{"formula": "Mn3O8Ti2", "sg": "C2/m, No. 12", "xc": "DFT (r2SCAN)", "volume [Å³/atom]": 11.0}
{"formula": "F6FeKPd", "sg": "Imma, No. 74", "xc": "r2SCAN+U", "volume [Å³/atom]": 16.1}
{"formula": "AsNiRh", "sg": "P4/nmm, No. 129", "measured": "volume = 13.05 Å³/atom (diffraction)", "xc": "DFT (r2SCAN)", "volume [Å³/atom]": 13.1}
{"formula": "CLu", "sg": "Fm-3m, No. 225", "xc": "DFT (r2SCAN)", "volume [Å³/atom]": 14.5}